Simulation summary

According to HSE06@PBE, Ga$_3$AlSb$_2$As$_2$ in Pmm2 (periodic 2/2 multilayer) has a computed energy band gap of 0.9 eV. According to GGA-PBEsol, Cd$_2$ZnHgS$_2$Se$_2$ in Pm (periodic 1/1 multilayer) (remark: doubtful: it includes the strain energy of another functional's geometry) has a ΔE$_f$ of -0.5 eV/atom. At the PET-OMAD-S (machine-learned potential) level, LiLaCdSbAs in Pmmm (periodic 1/1 multilayer) shows a bulk modulus B of 52 GPa. At the GGA-PBEsol level, rocksalt barium monoselenide shows a mean atomic volume of 36 Å³/atom. Measurements on it find a volume of 35.94 Å³/atom (diffraction). At the PET-OMat-S (machine-learned potential) level, TaTiNb$_2$C$_2$ in P3m1 (periodic 1/1 multilayer) shows a bulk modulus B of 194 GPa. At the optB88-vdW level, a sheet of calcium dichloride (two monolayers in the same orientation, chlorine above calcium) shows an adhesion energy between the two layers of 0.254 J/m^2. According to r²SCAN, Ag$_2$TaNbO$_6$ in R-3 (periodic 1/1 multilayer) has a mean atomic volume of 12 Å³/atom. According to DFT-LDA, HfCrN2 in P-3m1 has a computed energy band gap of 0.0 eV. At the DFT-LDA level, a sheet of dibismuth triselenide (two monolayers in the same orientation, selenium above selenium) shows an adhesion energy between the two layers of 0.111 J/m^2. At the HSE06@PBE level, a sheet of CdInAlS4 (two layers, parallel, S over a deeper S) shows a computed E$_g$ (direct) of 1.845 eV. At the r²SCAN level, Mg$_6$SSe$_5$ in Cm shows a computed energy band gap of 3.4 eV. At the DFT-LDA level, a sheet of PbBr2 (two layers, parallel, Br over a deeper Br) shows a conduction band minimum below the vacuum level of 4.7 eV. According to GGA-PBE, Sc$_2$TaNbO$_8$ in Cmmm (periodic 1/1 multilayer) has a theoretical density of 5.612 g/cc, a mean nearest-neighbor separation of 2.007 Å, a unit cell dimension a of 6.704 Å, a length of lattice vector b of 6.925 Å, a c of 6.268 Å and a mean Nb–neighbor distance (6 nearest neighbors) of 2.010 Å. According to PBE+D3(BJ), a sheet of stannic sulfide (bilayer, 180° twist, S on top of Sn) has a computed E$_g$ (direct) of 1.688 eV. According to DFT-LDA, HfZrTaNbS$_8$ in P2/m (periodic 1/1 multilayer) (remark: doubtful) has an electronic density of states near the Fermi level (within about 0.4 eV) of 0.374 states/eV per atom. At the GGA-PBE level, TaNbO$_4$F$_2$ in Pmmm (periodic 3/3 multilayer) shows a mean atomic volume of 16 Å³/atom. According to PET-OMat-S (machine-learned potential), GaAlS3 in Cc has a Hill-averaged shear modulus G$_H$ of 22.39 GPa, a Young's modulus E in the Hill approximation of 53.04 GPa, a maximum phonon frequency at Γ (simulation cell) of 483.1 cm-1, a Hill-averaged Poisson ratio of 0.185, a polycrystalline P-wave velocity of 4.526 km s⁻¹ and a polycrystalline transverse sound velocity of 2.815 km s⁻¹. At the rev-vdW-DF2 level, a sheet of SnBiSbS$_4$ (two monolayers in the same orientation, sulfur above antimony) (remark: doubtful) shows a conduction band minimum below the vacuum level of 5.3 eV. At the GGA-PBE level, cubic Laves phase HfZn$_2$ shows a computed energy band gap of 0.0 eV. Experimentally, it has a band gap of 0 eV (cubic Laves, MgCu2 type, a metal, no gap). At the DFT-LDA level, a sheet of CdSiSeTe2 (two layers, turned 180°, Te over Si) (remark: doubtful) shows a workfunction of 4.8 eV. According to PET-OMat-S (machine-learned potential), Ag$_2$YInTe$_4$ in P222$_1$ (periodic 2/2 multilayer) has a mean atomic volume of 36 Å³/atom. According to SevenNet-l3i5+D3(BJ) (machine-learned potential), TiSnSe$_2$S$_2$ in P3m1 (periodic 2/2 multilayer) has a mean atomic volume of 22 Å³/atom. At the r2SCAN+rVV10 level, RuNiGeSi in Pm shows an electronic density of states near the Fermi level (within about 0.4 eV) of 0.280 states/eV per atom. At the r2SCAN+rVV10 level, a sheet of InGaSe$_2$ (bilayer, 180° twist, Se on top of Se) (remark: doubtful) shows a conduction band minimum below the vacuum level of 4.5 eV.